Crystal & Symmetry & System & Method & Remark & Result & lab value \\
\hline
GePdPtSi & Pmn2$_{1}$ & neutral vacant palladium site (VPd), calculated in a cell of 32 atoms & PBEsol & - & density of states within about 0.4 eV of the Fermi level 0.278 states/eV per atom & - \\
MoS$_{3}$SeTi & P3m1 & neutral interstitial hydrogen (H$_{\mathrm{i}}$), 24-atom host supercell, chemical potentials taken from the elemental phases & PBE+D3(BJ) & - & defect formation energy -0.06 eV & - \\
Al$_{3}$As$_{2}$P & Cc & - & r²SCAN & doubtful: it includes the strain energy of another functional's geometry & energy of formation -0.67 eV/atom & - \\
indium gallium aluminum phosphide InGaAlP$_{3}$ & Imm2 & (010) surface, 7.9 Å slab & PET-OMat-S (machine-learned potential) & - & surface energy 0.72 J/m2 & - \\
zinc-blende SZn(110) surface & - & 5.7 Å slab & PBEsol & - & electron affinity 3.69 eV & electron affinity 3.8 eV ((110) face, photoemission ionisation energy minus band gap) \\
LuInAsCl & - & neutral In-on-Lu antisite in a sheet, 36-atom cell & HSE06+D4 & doubtful & calculated widest gap near the Fermi level 0.879 eV & - \\
Mg5S3Te2 & I-4m2 & (100) surface, 4.3 Å film & PBE & - & electron affinity 3.07 eV & - \\
B2 TiZn(110) surface & Pm$\bar{3}$m & 4.4 Å slab & PBE & - & work function 4.32 eV & - \\
palladium selenide PdSe$_{2}$ & Pa$\bar{3}$ & neutral vacant selenium site (VSe), calculated in a cell of 24 atoms & PBE & - & mean outward shift of the defect site's first shell of neighbours 0.016 Å; largest shift of a host atom 0.153 Å & - \\
Th2SiGe & Pmc21 & (010) surface, 17.6 Å film & PBEsol & - & work function 3.47 eV & - \\
HgS$_{2}$SbSe & - & two-dimensional crystal & HSE06@PBE & - & electron affinity 4.52 eV & - \\
As$_{2}$CCa$_{2}$Y$_{2}$(11$\bar{2}$0) surface & P$\bar{6}$m2 & 10.4 Å slab & PBEsol & - & surface energy 0.84 J/m2 & - \\
mercury zinc telluride Hg$_{4}$ZnTe$_{5}$ & Cm & neutral vacant mercury site (VHg) (site 3 of 4), 30-atom host supercell, chemical potentials taken from the elemental phases & PBEsol+D3(BJ) & doubtful: it includes the strain energy of another functional's geometry & defect formation energy 2.07 eV & - \\
CNNbZr & P4/mmm & - & PBEsol & - & lattice constant a 3.176 Å; lattice constant c 4.533 Å & - \\
chalcopyrite GeP$_{2}$Zn & - & - & MACE-MPA-0 (machine-learned potential) & - & volume 20.6 Å³/atom & volume 20.05 Å³/atom (diffraction) \\
titanium tin sulfide Ti$_{2}$Sn$_{3}$S$_{10}$ & C2/m & - & MACE-MPA-0+D3(BJ) (machine-learned potential) & - & volume 20.6 Å³/atom & - \\
sodium sulfide Na$_{2}$S & Pnma & neutral vacant sodium site (VNa) (4-fold site), calculated in a cell of 24 atoms & PBE+D3 & - & calculated widest gap near the Fermi level 2.323 eV; calculated gap between filled and empty levels 0.000 eV & - \\
Cd$_{2}$SeTe & P$\bar{4}$m2 & - & HSEsol & doubtful: it includes the strain energy of another functional's geometry & energy of mixing from CdTe and CdSe in the F-43m structure 15.45 meV/atom & - \\
Th-Cu compound Th$_{2}$Cu & - & (101)-oriented film, ~9 Å thick, outermost Cu replaced by Au & PBEsol & - & work function 3.43 eV & - \\
SrSiN2 & Cmce & - & HSE06@PBE & - & calculated band gap 3.91 eV & SrSiN2 (P21/c): band gap 4.2 eV (powder, diffuse reflectance) \\
Al-Ni compound Al$_{3}$Ni & Pm$\bar{3}$m & - & MACE-MPA-0 (machine-learned potential) & - & bulk modulus 117 GPa & - \\
titanium iridium bromide TiIrBr$_{6}$ & C2/c & - & vdW-DF-cx & - & energy of formation -1.10 eV/atom & - \\
Hf-Zr-Mo-Pb compound Hf$_{2}$ZrMoPb$_{2}$ & C2/m & neutral zirconium on the lead site (ZrPb), 36-atom host supercell, chemical potentials taken from the elemental phases & r²SCAN & - & defect formation energy 1.98 eV & - \\
Mo3SeS2Te3 & - & sheet & r²SCAN & doubtful: the cell and its end members may not have kept one structure & energy of mixing from MoSeTe and MoSTe as such sheets -3.306 meV/atom & - \\
strontium titanium oxide SrTiO$_{3}$ & Amm2 & neutral vacant strontium site (VSr), calculated in a cell of 30 atoms & r²SCANh & doubtful: the moment doesn't fit the electron count, so bands are partly filled on this k-mesh & calculated widest gap near the Fermi level 2.694 eV; calculated gap between filled and empty levels 0.000 eV; net spin moment of the cell 0.999 μB; largest spin moment on one atom 0.141 μB & undoped SrTiO3 (perovskite): band gap 3.2 eV (approximate value) \\
zinc-blende InSb(110) surface & F$\bar{4}$3m & 11.7 Å slab & PBE & - & mean distance to the nearest neighbour 2.860 Å; distance between the film's outermost nuclei 9.935 Å; shortest distance between two atoms 2.841 Å & - \\
rock-salt LuSe & Fm-3m & (110) surface, 11.9 Å film & PBE+D4 & - & density of states within about 0.2 eV of the Fermi level 0.540 states/eV per atom & - \\
CN$_{2}$Nb$_{2}$Ta(001) surface & Immm & 9.5 Å slab & rev-vdW-DF2 & doubtful & density of states within about 0.2 eV of the Fermi level 0.558 states/eV per atom & - \\
AsGa$_{2}$Sb(010) surface & Pmc2$_{1}$ & 21.9 Å slab & PBE & - & surface energy 0.39 J/m2 & - \\
GaInSeTe & P3m1 & two-dimensional crystal, number of layers: 4 & PBE+D3(BJ) & - & calculated band gap 0.30 eV & - \\
Cs3KTl4O4 & P1 & - & PBEsol & - & shear modulus (Hill average) 10.95 GPa; Young's modulus (Hill average) 27.73 GPa; highest zone-centre vibration of the computed cell 357.7 cm⁻¹; energy of mixing from KTlO and CsTlO in the C2/m structure 7.354 meV/atom; Poisson's ratio (Hill average) 0.266; longitudinal speed of sound in a polycrystal 2.242 km/s & - \\
MoSSe & P3m1 & sheet, 5 layers & r²SCAN+rVV10 & doubtful & electron affinity 3.84 eV & - \\